DFT results

crystal & space group & case & observed & functional & remark & electron effective mass [electron masses] \\
\hline
ordered Al$_{0.5}$Ga$_{0.5}$Sb$_{0.25}$As$_{0.75}$ & Cmm2, No. 35 & - & - & DFT-LDA & - & 0.06 \\
ordered Sn$_{0.5}$Ge$_{0.5}$Se$_{0.75}$Te$_{0.25}$ & Pm, No. 6 & - & - & rSCAN & doubtful & 0.22 \\
ordered Cs$_{0.5}$K$_{0.5}$TlO & P$\bar{1}$, No. 2 & - & - & r²SCAN & - & 0.46 \\
ordered Zn$_{0.5}$Cd$_{0.5}$Te$_{0.25}$Se$_{0.5}$S$_{0.25}$ & P2, No. 3 & - & - & GGA-PBEsol & - & 0.08 \\
MgZn$_5$O$_6$ & P31m, No. 157 & - & - & PBE+D3 & - & 0.19 \\
Mg2Cd2HgSSe4 & Pm & - & - & DFT-LDA & - & 0.06 \\
Pb$_3$ZrSn$_2$O$_9$ & Amm2, No. 38 & - & - & DFT-LDA & - & 0.47 \\
ordered K$_{0.5}$Na$_{0.5}$Pt$_2$Se$_{1.5}$S$_{1.5}$ & Cm, No. 8 & - & - & GGA-PBE & doubtful & 0.40 \\
ordered Cs$_{0.5}$Na$_{0.5}$F & R$\bar{3}$m, No. 166 & - & - & GGA-PBEsol & - & 0.43 \\
ordered In$_{0.5}$Ga$_{0.5}$S & R3m, No. 160 & - & - & PBE+D3(BJ) & - & 0.16 \\
1T-HfS$_2$ & P$\bar{3}$m1, No. 164 & 2D sheet, 3 layers & - & PBE+D3(BJ) & - & 0.44 \\
ordered W$_{0.5}$Mo$_{0.5}$S$_{0.5}$Te$_{1.5}$ & Imm2, No. 44 & - & - & rev-vdW-DF2 & - & 0.61 \\
YScAl$_2$O$_6$ & Imm2, No. 44 & - & - & optB86b-vdW & - & 1.42 \\
ordered Ga$_{0.5}$Al$_{1.5}$BAs$_2$P & Cm, No. 8 & - & - & GGA-PBE & - & 0.28 \\
Ag$_6$AsPS$_8$ & Pm, No. 6 & - & - & GGA-PBEsol & - & 0.16 \\
1T-SnSe2 & P-3m1 & sheet, 1 layer & - & r2SCAN+rVV10 & - & 0.32 \\
MgSn$_5$O$_6$ & Pmm2, No. 25 & 2D sheet, 1 layer & - & rVV10 & doubtful: it relaxed to a cell whose proportions differ from the given one's by over 8% & 1.07 \\
TaNbO$_5$ & P$\bar{1}$, No. 2 & - & - & GGA-PBEsol & doubtful & 1.54 \\
tetradymite (Bi$_2$Te$_2$S) & - & 2D sheet, 2 layers & - & PBE+D3(BJ) & - & 0.08 \\
α-Ga2O3 & R-3c & - & Ga2O3 (alpha (corundum, rhombohedral), R-3c): electron mass = 0.297 m_e (film, in the basal plane, infrared ellipsometry) & GGA-PBEsol & - & 0.21 \\
ScAlO$_3$ & R3c, No. 161 & - & - & r²SCAN & doubtful & 2.63 \\
ordered InTe$_{0.25}$S$_{0.25}$Se$_{0.5}$ & Cm, No. 8 & 2D sheet, 2 layers & - & r2SCAN+rVV10 & - & 0.19 \\
Sc$_2$Ge$_2$S$_5$ & P$\bar{3}$m1, No. 164 & - & - & GLLB-SC & - & 0.41 \\
ordered Hf$_{0.4}$Zr$_{0.2}$Ti$_{0.4}$S$_2$ & C2, No. 5 & 2D sheet, 2 layers & - & PBE+D3(BJ) & doubtful & 0.51 \\